Q: What does HSE06+D3(BJ) give for SiSeS (P2/m, no. 10)?
A: The calculated minimum direct band gap is 1.559 eV.

Task: estimate the PBE0-1/3 result for Sb₂Te₅ (Fdd2, no. 43).
Answer: calculated minimum direct band gap 2.414 eV

Task: estimate the HSE06+D3 result for ordered HgBr₁.₅I₀.₅ (Cm, no. 8) (at a pressure of 0.5 GPa).
Answer: calculated minimum direct band gap 2.908 eV

Q: What does HISS give for Al₃BP₄ (Amm2, no. 38)?
A: The calculated minimum direct band gap is 2.160 eV.

Q: What does GW (G0W0@r²SCAN) give for MgSiPSb (I2₁2₁2₁, no. 24) (at the lattice parameters of MgSiPAs)?
A: The calculated minimum direct band gap is 1.153 eV.

Q: What does DD-RSH-CAM give for Li3TaSe4 (P-43m)?
A: The calculated minimum direct band gap is 5.072 eV.

Task: estimate the HSE06 result for Ba2SrIn2AsP3 (Cm).
Answer: calculated minimum direct band gap 0.919 eV

Task: estimate the DD-RSH-CAM result for gallium oxide (R3m, no. 160) (at the lattice parameters of Al₂O₃).
Answer: calculated minimum direct band gap 6.627 eV
As measured, unstrained Ga2O3 (β, C2/m) has a smallest direct gap of 4.9 eV (ARPES).

Task: estimate the M06 result for Al4N3P (Cm).
Answer: calculated minimum direct band gap 2.241 eV

Task: estimate the HSE06 result for MgCa₂S₃ (Immm, no. 71).
Answer: calculated minimum direct band gap 4.281 eV and directional harmonic mean hole mass ⟨1/m_h*⟩⁻¹ 0.536 m₀

Q: What does M11 give for GeSi5 (P3m1) (at 1.5 GPa)?
A: The calculated minimum direct band gap is 6.287 eV.

Task: estimate the HISS result for ordered ZnS₀.₄Se₀.₆ (I4̄m2, no. 119).
Answer: calculated minimum direct band gap 3.174 eV
Experimentally, ZnS0.4Se0.6 (alloy, F-43m) has a band gap of 2.83 eV (film, optical transmittance).

Q: What does PBEsol give for Ba2SH2 (P-3m1)?
A: The calculated minimum direct band gap is 2.252 eV.

Task: estimate the PBEsol result for NaMgAsO₄ (I4̄, no. 82).
Answer: calculated minimum direct band gap 4.093 eV

Task: estimate the PBEsol result for Cs₂HgSiSe₄ (I4̄, no. 82).
Answer: calculated minimum direct band gap 1.549 eV

Q: What does PBEsol+D3(BJ) give for silver aluminum selenide (P4̄m2, no. 115)?
A: The calculated minimum direct band gap is 0.751 eV.
As measured, AgAlSe2 (I-42d) has a band gap of 2.55 eV.

Task: estimate the HSE06 result for BaSrBi₂O₂Te₃ (Cm, no. 8) (at the lattice parameters of BaSrBi₂O₂Se₃).
Answer: calculated minimum direct band gap 1.619 eV

Q: What does HSE06 give for BeCN₂ (I4̄2d, no. 122) (at a pressure of 12 GPa)?
A: The calculated minimum direct band gap is 5.706 eV.

Task: estimate the r²SCAN50 result for In4Ga2P3As3 (P3m1) (at 4 GPa).
Answer: calculated minimum direct band gap 3.325 eV

Task: estimate the rev-vdW-DF2 result for GaS (R-3m) (+3.38% shear strain between [1-100] and [0001]).
Answer: calculated minimum direct band gap 1.299 eV
Experimentally, GaS (3-layer polytype, R-3m) has a band gap of 2.55 eV (film, room-temperature photoluminescence).

Q: What does HSE06 give for Cu₂GaSbSe₄ (I4̄2m, no. 121)?
A: The calculated minimum direct band gap is 1.239 eV.

Task: estimate the HISS+SOC result for double perovskite barium zinc tungstate.
Answer: calculated minimum direct band gap 5.423 eV

Task: estimate the DD-RSH-CAM result for cubic boron arsenide.
Answer: calculated minimum direct band gap 4.125 eV
Experimentally, BAs (F-43m) has a smallest direct gap of 4.12 eV (298 K, ellipsometry).

Task: estimate the r2SCAN result for Sr₂Ca₂AsS₂Cl (Imm2, no. 44).
Answer: calculated minimum direct band gap 1.489 eV